Calculated properties

LaPt4In (space group F-43m) by GGA-PBEsol → atomic volume 18.5 Å³ per atom
PbCl2-type calcium difluoride by SevenNet-l3i5+D3(BJ) (machine-learned potential) → atomic volume 12.5 Å³ per atom [observed: CaF2 (Fm-3m): volume 13.59 Å³/atom (298 K, diffraction)]
Zr2PtSi2 (space group Immm) by PET-OMAD-S (machine-learned potential) → atomic volume 16.6 Å³ per atom
YPt2Al (space group P6_3/mmc) by GGA-PBEsol → atomic volume 18.2 Å³ per atom
SrIrRhO6 (space group P312) by GGA-PBEsol → atomic volume 13.7 Å³ per atom
MgAs2 (space group Cmce) by r2SCAN meta-GGA → atomic volume 21.6 Å³ per atom
bismuth selenide chloride (BiSeCl) (space group Pnma) by r2SCAN+D3(BJ) → atomic volume 27.9 Å³ per atom
La4FeCo3Sn4N4 (space group I-42m) by MACE-MPA-0 (machine-learned potential) → atomic volume 18.0 Å³ per atom